1. cubic ceric oxide, at 10 GPa: PBE0 calculated band gap 4.54 eV; vs experiment: CeO2 (Fm-3m) at ambient pressure: band gap 3.2 eV (bulk)
2. gamma-copper monoiodide: GFN1-xTB (tight binding) shear modulus (Hill average) 16.99 GPa, Young's modulus (Hill average) 46.07 GPa, elastic constant C11 66.54 GPa, elastic constant C12 46.50 GPa, elastic constant C44 24.20 GPa, Poisson's ratio (Hill average) 0.356; vs experiment: C11 45.1 GPa (sphalerite), C12 30.7 GPa (sphalerite), C44 18.2 GPa (sphalerite)
3. Mo2CAl [P-6m2, hexagonal], on the lattice of Mo2CSi: PBEsol resistivity from phonons at 300 K (in the basal plane) 20.90 μΩ cm, resistivity from phonons at 300 K (along c) 67.71 μΩ cm, electron-phonon coupling constant λ 0.514, electrons' mean free path at 300 K 4.007 nm
4. perovskite potassium metatantalate, -1% biaxial strain in the (001) plane: PW91 volume 12.8 Å³ per atom; vs experiment: unstrained KTaO3 (Pm-3m): volume 12.69 Å³/atom (298 K, diffraction)